First-principles data

PBEsol gives cubic VCo2 in Fd-3m a D(E) averaged from about 0.2 eV below to about 0.2 eV above EF of 1.944 states/eV per atom, a polycrystalline shear modulus in the Voigt-Reuss-Hill approximation of 129.5 GPa, a Hill-averaged Young's modulus of 333.6 GPa, an elastic stiffness c11 of 399.3 GPa, an elastic stiffness c12 of 193.5 GPa and an elastic stiffness c44 of 151.1 GPa.
PBEsol+SOC predicts that hexagonal EuAuBi in P63/mmc (remark: doubtful: the average over energy may be far from the value at the Fermi level itself, and can even change the other way) has a D(E) averaged from about 0.2 eV below to about 0.2 eV above EF of 1.530 states/eV per atom.
r2SCAN gives rhombohedral Ag2CuAl4 in R3m (remark: doubtful) a D(E) averaged from about 0.2 eV below to about 0.2 eV above EF of 0.261 states/eV per atom.
r2SCAN-L gives orthorhombic FeInSi2 in Cmcm a D(E) averaged from about 0.2 eV below to about 0.2 eV above EF of 0.425 states/eV per atom.
MS1 gives Hf3SSe3Te2 in Cm (-1.5% uniaxial strain along [010]) a D(E) averaged from about 0.2 eV below to about 0.2 eV above EF of 0.099 states/eV per atom.
PBEsol predicts that monoclinic LaMnOTe2 in C2/m has a D(E) averaged from about 0.2 eV below to about 0.2 eV above EF of 0.308 states/eV per atom, a spin polarization near EF of 30.54 % and a largest atomic spin magnetic moment of 3.998 Bohr magnetons.
OFR2 gives tetragonal La2Pt2Pd4B in I4/mmm (-2% biaxial strain in the (001) plane) a D(E) averaged from about 0.2 eV below to about 0.2 eV above EF of 0.384 states/eV per atom.
AM05 predicts that Ti6AuIn in Pm-3 (at 1.5 GPa) (remark: doubtful: the average over energy may be far from the value at the Fermi level itself, and can even change the other way) has a D(E) averaged from about 0.2 eV below to about 0.2 eV above EF of 0.988 states/eV per atom.
r2SCAN predicts that rhombohedral Sc4Ir3 in R-3m (+1% uniaxial strain along [11-20]) has a D(E) averaged from about 0.2 eV below to about 0.2 eV above EF of 0.585 states/eV per atom, an E(ε) − E(0) of 0.782 meV per atom and a uniaxial stress (tension positive) of 1.312 GPa.
r2SCAN predicts that tetragonal Sc4Au3Zn in P4/mmm has a D(E) averaged from about 0.2 eV below to about 0.2 eV above EF of 0.606 states/eV per atom.
PBEsol gives monoclinic V3Si4Ge2 in C2 a D(E) averaged from about 0.2 eV below to about 0.2 eV above EF of 0.599 states/eV per atom.
r2SCAN+D3(BJ) predicts that 1T-NbTe2 in P-3m1 (-0.8% uniaxial strain along [11-20]) has a D(E) averaged from about 0.2 eV below to about 0.2 eV above EF of 0.614 states/eV per atom, a mean carrier speed at the Fermi energy of 4.667 10⁵ m/s, an E(ε) − E(0) of 0.509 meV per atom and a uniaxial stress (tension positive) of -0.757 GPa.
vdW-DF-C09 gives monoclinic TiPtSe3Te in Cm (at 1.5 GPa) a D(E) averaged from about 0.2 eV below to about 0.2 eV above EF of 0.249 states/eV per atom.
PBEsol+SOC predicts that rhombohedral Ti3FeS6 in R-3 has a D(E) averaged from about 0.2 eV below to about 0.2 eV above EF of 0.497 states/eV per atom.
LDA gives trigonal PdAu2In in P3m1 (-1.5% uniaxial strain along [11-20]) a D(E) averaged from about 0.2 eV below to about 0.2 eV above EF of 0.379 states/eV per atom and a mean carrier speed at the Fermi energy of 7.208 10⁵ m/s.
PBEsol predicts that monoclinic RaN2 in C2/c (-0.75% biaxial strain in the (010) plane) has a D(E) averaged from about 0.2 eV below to about 0.2 eV above EF of 0.559 states/eV per atom, an E(ε) − E(0) of 0.732 meV per atom and a mean in-plane stress (negative in compression) of -0.632 GPa.
LDA predicts that rhombohedral MnCo2Al4 in R-3m has a D(E) averaged from about 0.2 eV below to about 0.2 eV above EF of 0.451 states/eV per atom, a spin polarization near EF of -16.18 %, a largest atomic spin magnetic moment of 2.561 Bohr magnetons, a magnetocrystalline anisotropy energy E_MCA (positive favors an easy axis) of 0.005 meV per atom, a MAE per unit volume (positive for easy-axis anisotropy) of 0.065 MJ/m³ and an orbital contribution to the magnetic moment of the most magnetic element of 0.022 Bohr magnetons.
HISS gives tetragonal CoPtNi2Si4 in I4mm (+2.4% biaxial strain in the (001) plane) a D(E) averaged from about 0.2 eV below to about 0.2 eV above EF of 0.180 states/eV per atom, an E(ε) − E(0) of 13.24 meV per atom and a mean in-plane stress (negative in compression) of 7.280 GPa.
MVS predicts that rhombohedral CaBi2NbO6 in R3 has a D(E) averaged from about 0.2 eV below to about 0.2 eV above EF of 0.207 states/eV per atom.
HSE06 predicts that NaUO4 in R-3m has a D(E) averaged from about 0.2 eV below to about 0.2 eV above EF of 0.156 states/eV per atom.
r2SCAN gives Pd2Te3 in R-3m a D(E) averaged from about 0.2 eV below to about 0.2 eV above EF of 0.352 states/eV per atom.
r2SCAN predicts that orthorhombic Nb4Al in Fmmm (-1.5% uniaxial strain along [001]) has a D(E) averaged from about 0.2 eV below to about 0.2 eV above EF of 0.940 states/eV per atom, an E(ε) − E(0) of 2.441 meV per atom and a uniaxial stress (tension positive) of -2.507 GPa.
optPBE-vdW gives orthorhombic La3Ni2Ge2 in Immm a D(E) averaged from about 0.2 eV below to about 0.2 eV above EF of 0.887 states/eV per atom.
LDA gives cubic Ni2AuAl in F-43m (on the lattice of Ni2AuSn) a D(E) averaged from about 0.2 eV below to about 0.2 eV above EF of 0.675 states/eV per atom, a mean carrier speed at the Fermi energy of 4.963 10⁵ m/s and a largest atomic spin magnetic moment of 0.000 Bohr magnetons.
AM05 gives tetragonal Ta2CrAg in P4/mmm a D(E) averaged from about 0.2 eV below to about 0.2 eV above EF of 0.896 states/eV per atom and a mean carrier speed at the Fermi energy of 2.798 10⁵ m/s.
HSE06 gives MoCr4Al in F-43m a D(E) averaged from about 0.2 eV below to about 0.2 eV above EF of 0.394 states/eV per atom, a polycrystalline shear modulus in the Voigt-Reuss-Hill approximation of 109.3 GPa, a Hill-averaged Young's modulus of 287.1 GPa, an elastic stiffness c11 of 369.6 GPa, an elastic stiffness c12 of 199.4 GPa and an elastic stiffness c44 of 129.3 GPa.
PBEsol predicts that cubic WO2 in Fm-3m has a D(E) averaged from about 0.2 eV below to about 0.2 eV above EF of 1.432 states/eV per atom, a mean carrier speed at the Fermi energy of 2.132 10⁵ m/s, a polycrystalline shear modulus in the Voigt-Reuss-Hill approximation of 43.45 GPa, a Hill-averaged Young's modulus of 124.8 GPa, an E − E_rutile of 461.8 meV per atom and a ν_VRH of 0.436.
AM05 gives L12 Ni3Al (+2% biaxial strain in the (001) plane) a D(E) averaged from about 0.2 eV below to about 0.2 eV above EF of 0.971 states/eV per atom, a mean carrier speed at the Fermi energy of 2.285 10⁵ m/s, a spin polarization near EF of -35.95 % and a largest atomic spin magnetic moment of 0.239 Bohr magnetons. Experiment gives unstrained Ni3Al (cubic Cu3Au type (L1_2), Pm-3m) an ordered moment of 0.075 μB (for Ni, magnetisation).
HISS predicts that orthorhombic Sr3C in Cmme has a D(E) averaged from about 0.2 eV below to about 0.2 eV above EF of 0.689 states/eV per atom.
HSE06 predicts that hexagonal V4ZnC2As in P-6m2 (+1.5% uniaxial strain along [11-20]) has a D(E) averaged from about 0.2 eV below to about 0.2 eV above EF of 0.367 states/eV per atom, an E(ε) − E(0) of 2.693 meV per atom and a uniaxial stress (tension positive) of 4.681 GPa.
rMS-RPBEl gives tetragonal FeIrPt6 in I4/mmm a D(E) averaged from about 0.2 eV below to about 0.2 eV above EF of 0.761 states/eV per atom, a spin polarization near EF of 8.85 % and a largest atomic spin magnetic moment of 3.399 Bohr magnetons.
PBEsol predicts that rhombohedral Ti3Mo2C2N3 in R3m (at 5 GPa) has a D(E) averaged from about 0.2 eV below to about 0.2 eV above EF of 0.474 states/eV per atom.